First-principles data

1. AuCu3-type LaPd₃, ε_biax = -2.4% in the (001) plane: DFT-PBEsol volume 17 Å³/atom [experiment: unstrained LaPd3 (Pm-3m): volume = 18.89 Å³/atom (diffraction)]
2. BaGaGeH [P3m1]: PET-OMAD-S (machine-learned potential) volume 21 Å³/atom
3. Nb₂AlC MAX phase [P6₃/mmc], ε_biax = -3% in the (101̄0) plane: DFT-r2SCAN volume 14 Å³/atom
4. rock-salt KF, at 5 gigapascals: PET-OMAD-S (machine-learned potential) volume 17 Å³/atom [experiment: KF (Fm-3m) at ambient pressure: volume = 19.11 Å³/atom (diffraction)]